Simulation summary

1. Si4H11Cl3 in P1: r2SCAN+D4 formation energy -0.18 eV/atom
2. tetragonal Gd2O2Te in I4/mmm, tetragonal: r2SCAN+rVV10 net magnetic moment 0.00 μB/atom
3. trigonal AgBr in P-3m1, trigonal: HSE06 volume 26.9 Å³/atom; vs experiment: AgBr (Fm-3m): volume 24.04 Å³/atom (diffraction)
4. Cu2MoSe4 in I-42m: r2SCAN+rVV10 density 5.51 g/cm³, cohesive energy 3.98 eV/atom
5. LaSiBO5 in P31: DD-r2SCANH with spin-orbit coupling excess of the least direct gap over the band gap by DD-r2SCANH 0.00 eV
6. orthorhombic V3O5 in Cmcm, orthorhombic: r2SCAN formation energy -2.65 eV/atom; vs experiment: V3O5 (P2/c): formation enthalpy -1933 kJ/mol, or -2.5043 eV/atom (298 K)
7. monoclinic Li5PrO4 in C2/m, monoclinic: HSE06 (remark: 4f levels left out) computed band gap 5.39 eV
8. orthorhombic Zn3FeSe3S in Pmm2, orthorhombic: HSE06 formation energy -0.84 eV/atom